First-principles data

rVV10 run on SiP (C2/m), -1.5% uniaxial strain along [010] (remark: without LO-TO splitting) finished: top optical phonon = 529 cm⁻¹ [observed: unstrained SiP (Cmc21): highest zone-centre phonon = 554 cm⁻¹ (polarised Raman)]
vdW-DF2 run on InGa2BP4 (#8) finished: theoretical band gap = 0.80 eV
MACE-MPA-0 (machine-learned potential) run on HfMnFe6Al4 (C2/m) finished: elastic Debye temperature = 436.4 K
LDA run on InGaAl2P4 (R3m) finished: theoretical smallest direct gap = 1.118 eV
PET-OMat-S (machine-learned potential) run on Zr2AuAs4 (#115) finished: lowest optical phonon at the zone centre (negative if imaginary) = 47.81 cm⁻¹
HISS+SOC run on Ti3TaIn2 (P4/mmm), at 10 GPa (remark: without LO-TO splitting) finished: top optical phonon = 285 cm⁻¹
PET-OMAD-S (machine-learned potential) run on Y2NBi (P4/nmm), -1% biaxial strain in the (110) plane finished: volume = 22.3 Å³ per atom
PET-MAD-S 1.6 (machine-learned potential) run on ZrTi2Si6 (#21) finished: energy of formation = -0.48 eV per atom
HSE06 run on La2Hf2O5Se2 (#139) finished: theoretical band gap = 2.81 eV
HSE06 run on ordered MnS0.75Se0.25 (#8), fixed Cd4S3Se cell finished: largest spin moment on one atom = 4.648 μB
PBEsol run on CuNiGaAl (#99) finished: bulk modulus = 149 GPa
PBEsol run on corundum-type titanium(III) oxide finished: density of states within about 0.2 eV of the Fermi level = 0.555 states/eV per atom
PET-OMat-S (machine-learned potential) run on Ag5Cu (#123) finished: shear modulus (Hill average) = 21.30 GPa, Young's modulus (Hill average) = 59.33 GPa, elastic constant C11 = 127.2 GPa, elastic constant C12 = 59.89 GPa, elastic constant C13 = 88.39 GPa, elastic constant C33 = 100.4 GPa
HSE06 run on Mo3TiC2Ge2 (#156), fixed Nb3TiC2Ge2 cell (remark: doubtful) finished: density of states within about 0.2 eV of the Fermi level = 0.355 states/eV per atom
PBEsol run on Ca4Cd (#87) finished: energy of formation = -0.13 eV per atom
HSE06 run on Cu2SnTe3 (#44), at a pressure of 1.5 GPa (remark: doubtful) finished: theoretical band gap = 0.29 eV
PBEsol run on BaSrScSbO6 (#216) finished: mean electron mass = 0.58 electron masses
HSE06 run on Cs2SF4Cl2 (#87) finished: volume = 28.3 Å³ per atom
r2SCAN run on Mg2Cd3ZnS6 (#115) finished: mean electron mass = 0.21 electron masses
r2SCAN+D3(BJ) run on HfSn2SSe5 (#156) finished: mean electron mass = 0.41 electron masses
HSE06 run on silver aluminum selenide (AgAlSe2) (#156), -0.75% strain applied along the [1-100] axis (remark: without LO-TO splitting) finished: top optical phonon = 370 cm⁻¹
r2SCAN run on ordered In0.25Ga0.75P0.25As0.75 (#160) finished: lowest optical phonon at the zone centre (negative if imaginary) = 44.08 cm⁻¹
optPBE-vdW run on Y3PdIn2Al3 (P-62m) finished: density of states within about 0.2 eV of the Fermi level = 0.319 states/eV per atom
r2SCAN+D3(BJ) run on InGaS2 (R3m), -2% biaxial strain in the (0001) plane finished: strain normal to the (0001) plane = 1.222 %
r2SCAN run on Ni2AgGe (#123) finished: volume = 13.0 Å³ per atom
rVV10 run on TiSn2Se6 (#12) finished: density of states within about 0.2 eV of the Fermi level = 0.366 states/eV per atom
PBEsol run on SrGaTlS4 (P4/nbm) finished: energy of formation = -0.89 eV per atom
r2SCANh run on LiCu2PSe4 (#121) finished: theoretical smallest direct gap = 1.927 eV
r2SCAN run on ordered HgSe0.5Te0.5 (#122) finished: energy of formation = -0.22 eV per atom
r2SCAN run on two-layer pseudowollastonite (calcium metasilicate) (#15) finished: lowest optical phonon at the zone centre (negative if imaginary) = 77.07 cm⁻¹, mean electronic relative permittivity = 2.717, long-wavelength refractive index (mean over directions) = 1.648 [observed: refractive index = 1.611 (pseudowollastonite, at 589 nm)]
HSE06 run on La4Cu4O4SSe3 (#99) finished: theoretical band gap = 2.72 eV
r2SCAN run on NaIn2I3 (#71) finished: volume = 39.8 Å³ per atom